Computed values

## Y2AlSi3 [Imm2]
hybrid DFT (HSE06) results
computed band gap: 0.00 eV

## trigonal CaZn2O3 [P31m]
DFT (PBEsol) results
computed band gap: 1.49 eV

## CsRbNa2S2 [P4mm]
hybrid DFT (HSE06) results
computed band gap: 3.34 eV

## 2H-WS2, at 4.5 GPa
r2SCAN+D3(BJ) results
computed band gap: 0.86 eV
experiment: WS2 (2H, P63/mmc) at ambient pressure: band gap 1.35 eV (bulk)

## orthorhombic Ga4NP2As [Pmm2], on the lattice of Ga4NP2Sb
HISS+SOC results
computed band gap: 1.15 eV

## 1T-HfSe2 [P-3m1], -1.6% uniaxial strain along [11-20]
PBE0 results
computed band gap: 1.77 eV
experiment: unstrained HfSe2 (P-3m1): band gap 1.1 eV

## Ti2PtNiGe2 [R3m], -1% uniaxial strain along [0001]
LDA (VWN) results
computed band gap: 0.85 eV

## tetragonal LaIr2Ga2 [I4/mmm]
DFT (r2SCAN) results
computed band gap: 0.00 eV

## trigonal TlGa3Al2P6 [P3m1]
WC results
computed band gap: 0.51 eV

## cubic perovskite SrFeO3, +3% uniaxial strain along [001]
hybrid DFT (HSE06) results
computed band gap: 0.00 eV
experiment: SrFeO3 (Pm-3m): band gap 0.0 eV (film, ellipsometry)

## A15 Fe
optB88-vdW results
computed band gap: 0.00 eV
experiment: Fe (phase not stated): band gap 0 eV (a metal, no gap)

## cubic ScCu2In [Fm-3m], on the lattice of GdCu2In
HSE12s results
computed band gap: 0.00 eV

## tetragonal ordered ZnGe0.5Si0.5As2 [I-42m]
optB88-vdW results
computed band gap: 0.00 eV

## monoclinic Ga2Si2O7 [C2/m], on the lattice of In2Si2O7
TM results
computed band gap: 2.09 eV

## monoclinic Mg2Li [C2/c]
hybrid DFT (HSE06) results
computed band gap: 0.00 eV

## hexagonal ZrNiSi [P-62m]
DFT (PBEsol) results
computed band gap: 0.00 eV